{"formula": "tungsten trisulfide", "sg": "Cmcm", "xc": "DFT (PBEsol)", "density [g/cm³]": 4.527, "mean distance to the nearest neighbour [Å]": 2.203, "lattice constant a [Å]": 6.589, "lattice constant b [Å]": 6.966, "lattice constant c [Å]": 8.951, "mean distance from the S site to its first shell of neighbours [Å]": 2.237}
{"formula": "molybdenum disulfide", "case": "free-standing 2D crystal, uniaxial strain of -1.6% in the sheet plane, transverse to the shortest primitive vector", "xc": "DFT (LDA)", "lowest optical phonon at the zone centre (negative if imaginary) [cm⁻¹]": 288.5}
{"formula": "TaNbCo6", "sg": "P4/mmm", "case": "+4.5% uniaxial strain along [001]", "xc": "DFT (PBEsol)", "theoretical band gap [eV]": 0.00}
{"formula": "NbW3S8", "sg": "P-6m2", "case": "+1% uniaxial strain along [0001]", "xc": "GFN1-xTB (tight binding)", "density of states within about 0.4 eV of the Fermi level [states/eV per atom]": 0.265, "energy relative to the unstrained cell [meV/atom]": 0.408, "uniaxial stress, positive in tension [GPa]": 0.772}
{"formula": "Bi1 Fe2 La1 O6", "sg": "R3", "case": "biaxially strained by +0.8% in the (0001) plane", "xc": "DFT (PBEsol)", "net moment [μB per atom]": 0.60}
{"formula": "Cl2 Li5 N1", "sg": "R-3m", "case": "under an applied pressure of 12 GPa", "xc": "DFT (PBEsol)", "change in volume [%]": -18.16}
{"formula": "InSbSTe2", "case": "sheet", "xc": "MACE-MPA-0 (machine-learned potential)", "lowest optical phonon at the zone centre (negative if imaginary) [cm⁻¹]": 22.59}
{"formula": "O7 Ta1 Y3", "sg": "Cmme", "xc": "AM05", "remark": "doubtful: it includes the strain energy of another functional's geometry", "energy of formation [eV per atom]": -3.26}
{"formula": "β-tridymite silica", "sg": "P63/mmc", "case": "(10-10) biaxial strain, ε∥ = +1.6%, ε⊥ = 0", "xc": "PBE+D3(BJ)", "remark": "doubtful", "hole mass (harmonic mean over directions) [m_e]": 1.487}
{"formula": "Ge1 Hf3 O8", "sg": "P2/m", "xc": "optB88-vdW", "mean electron mass [electron masses]": 0.56}
{"formula": "W4Mo3", "sg": "Fmm2", "xc": "PET-MAD-S 1.6 (machine-learned potential)", "bulk modulus [GPa]": 210}
{"formula": "lutetium tantalate", "sg": "I41md", "xc": "DFT (r2SCAN)", "remark": "doubtful: it includes the strain energy of another functional's geometry", "energy of formation [eV per atom]": -3.47}
{"formula": "Cd1 Mg2 O4 Sn1", "sg": "Pmm2", "xc": "rev-vdW-DF2", "theoretical band gap [eV]": 0.19}
{"formula": "AgIn", "sg": "P-6m2", "case": "+1.5% biaxial strain in the (0001) plane", "xc": "PET-OMat-S (machine-learned potential)", "remark": "without LO-TO splitting", "top optical phonon [cm⁻¹]": 138}
{"formula": "Hf3 O8 Sn1", "sg": "P4/mmm", "xc": "MACE-MPA-0 (machine-learned potential)", "energy of formation [eV per atom]": -3.14}
{"formula": "Al1 Gd2 O6 Ti1", "sg": "Fm-3m", "xc": "DFT (PBEsol)", "largest spin moment on one atom [μB]": 6.539}
{"formula": "delafossite-type NdCuO2", "xc": "DFT (PBE)", "density [g/cm³]": 5.786, "mean distance to the nearest neighbour [Å]": 1.963, "lattice constant a [Å]": 3.737, "lattice constant c [Å]": 17.07, "mean distance from the Nd site to its 6 nearest neighbours [Å]": 2.388, "experiment": "a = 3.712, c = 17.085 Å (delafossite)"}
{"formula": "BaAg2SnS4", "sg": "I222", "case": "+2.25% shear strain between [100] and [010]", "xc": "revPBE", "hole mass (harmonic mean over directions) [m_e]": 0.495, "energy relative to the unstrained cell [meV/atom]": 0.599, "shear stress [GPa]": 0.306}
{"formula": "titanium dibromide", "case": "free-standing 2D crystal, lattice fixed to that of ZrBr2", "xc": "DFT (r2SCAN)", "mean distance to the nearest neighbour [Å]": 2.607, "height between the outermost atoms [Å]": 3.715, "mean distance from the Ti site to its 10 nearest neighbours [Å]": 2.900}
{"formula": "ordered Sn0.2Si0.8C", "sg": "R3m", "xc": "PET-OMat-S (machine-learned potential)", "lowest optical phonon at the zone centre (negative if imaginary) [cm⁻¹]": 104.1}
{"formula": "ordered Ba0.5Sr0.5Hf0.5Ti0.5O3", "sg": "F-43m", "case": "biaxially strained by -2.25% in the (001) plane", "xc": "DFT (PBEsol)", "volume [Å³ per atom]": 12.6}
{"formula": "Ge2 Pd1 Pt3 Si2", "sg": "Pm", "case": "lattice fixed to that of PdNi3Ge2Si2", "xc": "DFT (PBE)", "density of states within about 0.2 eV of the Fermi level [states/eV per atom]": 0.250}
{"formula": "Ge3Bi2Te6", "sg": "R3m", "case": "+1.6% biaxial strain in the (0001) plane", "xc": "rev-vdW-DF2", "volume [Å³ per atom]": 31.2, "experiment": "unstrained Ge3Bi2Te6 (R3m): volume 28.37 Å³/atom (diffraction)"}
{"formula": "Ba1 Hf1 K1 Nb1 O6", "sg": "F-43m", "xc": "MACE-MPA-0 (machine-learned potential)", "volume [Å³ per atom]": 14.1}